First-principles data

DFT-HSE06 gives ordered Sc₀.₈Al₀.₂N [I4/mmm, #139] (at 2.5 GPa) a computed electronic band gap of 1.1 eV.

PBE+D3(BJ) gives ordered HfS₀.₅Se₁.₅ [P3m1, #156] a computed electronic band gap of 0.3 eV. Experiment gives HfS0.5Se1.5 (alloy, P-3m1) a band gap of 1.35 eV (300 K, optical absorption edge).

DFT-r2SCAN gives wurtzite boron nitride (+2.4% (0001) biaxial strain) a mean atomic volume of 6 Å³/atom. Experiment gives unstrained BN (F-43m) a volume of 5.91 Å³/atom (diffraction).

DFT-PBEsol predicts that O₆RuSr₂Zr [I4/m, #87] (remark: doubtful: the average over energy may be far from the value at the Fermi level itself, and can even change the other way) has a density of states N(E) averaged over approximately EF ± 0.2 eV of 0.269 states/eV per atom.

GFN1-xTB (tight binding) predicts that B₄GaP₅ [Cm, #8] has a computed min. direct gap of 1.242 eV.

DFT-PBEsol predicts that SrHfCu8Ge2 [Cmmm] has a mean atomic volume of 15 Å³/atom.

PBE0@PBE predicts that La₅O₉Y [P3m1, #156] has a computed min. direct gap of 6.537 eV.

DFT-r2SCAN predicts that O₁₀SiZr₄ [R3̄m, #166] has a direction-averaged hole mass mh (harmonic mean) of 8.316 mₑ.